Calculated properties

Q: What does r2SCAN give for PbPt2Sb [P-6m2]?
A: The average volume per atom is 21.6 Å^3/atom.

Q: What does rev-vdW-DF2 give for GaInS2 [I4/mcm]?
A: The average volume per atom is 23.0 Å^3/atom.

Task: estimate the r2SCAN result for SnPd2Li2 [R-3m].
Answer: average volume per atom 15.6 Å^3/atom

Task: estimate the r2SCAN result for GaIn3N4 [P-43m].
Answer: average volume per atom 14.4 Å^3/atom

Task: estimate the r2SCAN+D4 result for thorium nitride chloride (ThNCl) [P4/nmm].
Answer: average volume per atom 19.3 Å^3/atom

Q: What does r2SCAN give for CdAuLaP2 [P3m1]?
A: The average volume per atom is 22.7 Å^3/atom.

Task: estimate the r2SCAN result for KInI2 [R-3m].
Answer: average volume per atom 44.0 Å^3/atom

Q: What does r2SCAN+rVV10 give for ZrBr2 [P63/mmc]?
A: The average volume per atom is 24.9 Å^3/atom.

Task: estimate the r2SCAN+D4 result for AcAsS [Pnma].
Answer: average volume per atom 25.9 Å^3/atom

Q: What does r2SCAN+rVV10 give for ScY2LuCl6 [Cm]?
A: The average volume per atom is 24.5 Å^3/atom.

Task: estimate the r2SCAN result for CdAu2Rb2 [P4/mbm].
Answer: average volume per atom 30.9 Å^3/atom

Q: What does r2SCAN+rVV10 give for Au3BSe3 [R3c]?
A: The average volume per atom is 23.5 Å^3/atom.

Task: estimate the r2SCAN+rVV10 result for Pa7Li3P6S10 [P1].
Answer: average volume per atom 22.2 Å^3/atom

Q: What does r2SCAN give for Sn3CoCa [Pm-3m]?
A: The average volume per atom is 24.9 Å^3/atom.

Task: estimate the r2SCAN result for Ba2CaTeO6 [Fm-3m].
Answer: average volume per atom 14.8 Å^3/atom

Q: What does r2SCAN give for ThTe [P-6m2]?
A: The average volume per atom is 31.9 Å^3/atom.
As measured, ThTe (Pm-3m) has a volume of 28.02 Å³/atom (diffraction).

Q: What does r2SCAN give for TaTi3KO9 [Pmn21]?
A: The average volume per atom is 12.9 Å^3/atom.

Q: What does r2SCAN give for GaLiF4 [Cmmm]?
A: The average volume per atom is 10.4 Å^3/atom.

Task: estimate the r2SCAN+rVV10 result for SbB4As3O16 [I-4].
Answer: average volume per atom 11.6 Å^3/atom

Task: estimate the r2SCAN result for LiSb2Te [P-3m1].
Answer: average volume per atom 26.7 Å^3/atom

Task: estimate the r2SCAN result for platinum(IV) selenide (PtSe2) [P-3m1].
Answer: average volume per atom 23.3 Å^3/atom
In experiments on PtSe2 (P-3m1), the volume is 20.18 Å³/atom (diffraction).

Q: What does HSE06 give for Cd2Na4As2O [I4/mmm]?
A: The average volume per atom is 20.6 Å^3/atom.

Task: estimate the r2SCAN+rVV10 result for ArCs2PdBr6 [Fm-3m].
Answer: average volume per atom 35.3 Å^3/atom

Q: What does r2SCAN+rVV10 give for Ba2Sb2HCl [Pm]?
A: The average volume per atom is 29.9 Å^3/atom.

Task: estimate the r2SCAN+U result for cubic double perovskite CoSr2SbO6 (spin-unpolarized).
Answer: average volume per atom 11.8 Å^3/atom

Q: What does r2SCAN give for TlPdYb [P-62m]?
A: The average volume per atom is 22.4 Å^3/atom.
Experiment gives it a volume of 22.35 Å³/atom (diffraction).

Q: What does r2SCAN give for RhPS [Pmn21]?
A: The average volume per atom is 15.6 Å^3/atom.

Q: What does r2SCAN give for rubidium niobate (RbNbO3) [C2/m]?
A: The average volume per atom is 16.7 Å^3/atom.
Experimentally, RbNbO3 (P-1) has a volume of 17.24 Å³/atom (diffraction).

Q: What does r2SCAN+rVV10 give for NbO4Cl [P1]?
A: The average volume per atom is 14.8 Å^3/atom.

Q: What does r2SCAN+rVV10 give for MoPo2Se2 [P-6m2]?
A: The average volume per atom is 27.8 Å^3/atom.

Task: estimate the r2SCAN+rVV10 result for Bi2O2BrCl3 [P21/m].
Answer: average volume per atom 21.8 Å^3/atom

Task: estimate the r2SCAN+rVV10 result for Os2La2I [P63/mmc].
Answer: average volume per atom 28.7 Å^3/atom